HSE06+D3(BJ) predicts that orthorhombic CuGeO3 (remark: not the ground state) has a calculated electronic band gap of 3.4 eV. As measured, it has an optical gap of 3.5 eV (roughly, at an unstated temperature, from the absorption edge).
DFT-PBEsol predicts that KRbAg2O4 (Amm2) (at 10 GPa) has a lowest optical phonon frequency at Γ (imaginary shown as negative) of -67.85 1/cm.
PET-OMat-S (machine-learned potential) gives Ir2Zn3 (P-3m1) a compression modulus of 139 GPa.
r2SCAN0 gives B4NP2As (R3m) a mean atomic volume of 11 Å³ per atom.